Calculated properties

According to r²SCAN+U, monoclinic Zn2NiSeO6 (C2/c, monoclinic) has a shear modulus μ of 60 GPa and a Young's modulus of 160 GPa. According to Boltzmann equation in r²SCAN+rVV10, rhombohedral HgGaSbTe (R3m, rhombohedral) has an off-diagonal share of the lattice thermal conductivity at 300 K from r2SCAN Boltzmann transport of 4.00 % and a mean relative phonon linewidth at 300 K (BTE, r2SCAN) of 4.50 %. According to r²SCAN+U, LiNiBO3 (C2/c) has a bulk modulus of 107 GPa. According to DFT-r2SCAN, the (001) surface of Rb3CuO2 (P41212) has an E_surf of 0.36 J/m^2. According to DFT-r2SCAN, cubic Fe9Co7 (Pm-3m, cubic) has a largest local moment of 3.04 μ_B, a saturation magnetic polarisation J_s of 2.47 T, a magnitude of the spin polarisation of the Fermi-level density of states of 27 % and a ferromagnetic stabilization energy relative to the lowest competing magnetic order of 115 meV per magnetic atom. According to r²SCAN+rVV10, monoclinic La2N2S (C2/c, monoclinic) has a shear modulus μ of 57 GPa and a Young's modulus of 143 GPa. According to DFT-r2SCAN, Y2ZrO5 (Pnma) has a mean atomic volume of 13.6 Å^3/atom. According to DFT-r2SCAN, a (110) slab of orthorhombic Lu2UO6 (Immm, orthorhombic) has an E_surf of 0.83 J/m^2. At the DFT-r2SCAN level, inverse spinel MgIn2S4 (Imma, orthorhombic) shows a mean atomic volume of 22.2 Å^3/atom. In the lab, MgIn2S4 (Fd-3m) shows a volume of 21.80 Å³/atom (diffraction). According to DFT-r2SCAN, tetragonal Y2CrO6 (I-42m, tetragonal) has a mean atomic volume of 13.5 Å^3/atom. According to Meep, on r²SCAN+rVV10, rhombohedral Sb16Se3 (R-3m, rhombohedral) has an ER of the wire-grid polarizer (WGP) at 248 nm of 17.8 dB and a WGP transmittance at 248 nm of 44 %. According to r²SCAN, Reuss's bound at 300 K, chalcopyrite ZnSiP2 (I-42d) has a r2SCAN Reuss-averaged bulk modulus at 300 K of 91.1 GPa. As measured, ZnSiP2 (I-42d) has a bulk modulus of 97.5 GPa (powder). At the DFT-HSE06 level, monoclinic CuGaSeS (Cc, monoclinic) shows a calculated E_g of 1.74 eV. As measured, CuGaSeS (I-42d) has an optical gap of 1.92 eV (absorption). At the DFT-r2SCAN level, chalcopyrite-type NaPN2 shows a total magnetic moment per atom of 0.00 μ_B/atom. At the DFT-r2SCAN level, K2NiF4-type Sr2MnO4 shows a calculated smallest direct gap of 1.20 eV. According to DFT-r2SCAN, rhombohedral AlF3 has a mean atomic volume of 10.8 Å^3/atom. When it is measured, the volume is 10.90 Å³/atom (diffraction).